First-principles data

Task: estimate the G₀W₀@r²SCAN result for hexagonal LiI.
Answer: minimum direct G0W0 band gap (r2SCAN starting point) 6.80 eV and G₀W₀/r²SCAN gap difference E_g(direct) − E_g(fundamental) 0.00 eV
In experiments on LiI (P63mc), the optical gap is 6.12 eV (film, exciton spectrum).